Calculated properties

When Sr4CoCuAg2N2 (I4/mmm) is calculated with DFT-LDA, the calculated VBM–CBM gap is 0.00 eV.

When MgCd2Zn2O5 (Imm2) is calculated with r2SCAN meta-GGA, the formation enthalpy is -1.66 eV per atom.

When ScMo5 (C2/m) (under biaxial strain of +1.5% in the (001) plane, other dimensions fixed) is calculated with r2SCAN+SOC, the DOS within ~0.2 eV of EF is 0.672 states/eV per atom, the strain energy Es is 10.95 meV atom⁻¹ and the avg. in-plane stress (+ = tension) is 6.906 GPa.

When 27R-SiC (R3m) (+1.5% axial strain in the [1-100] direction) is calculated with MACE-MPA-0 (machine-learned potential), the volume is 10.7 Å^3/atom. Experimentally, unstrained SiC (27-layer polytype, R3m) has a volume of 10.34 Å³/atom (diffraction).

We ran r2SCAN meta-GGA on NbSb (P2_13) and found that its calculated VBM–CBM gap is 0.00 eV.

When LaYMo2N6 (Pm) (+1.2% axial strain in the [001] direction) is calculated with M06-HF, the calculated VBM–CBM gap is 7.84 eV.

We ran DFT (PBEsol) on ScSn (Cmcm) and found that its min. optical phonon freq. at Γ (imag. as negative) is 70.74 cm-1.

We ran SCAN on Hf3TiPd2 (P4mm) and found that its calculated VBM–CBM gap is 0.00 eV.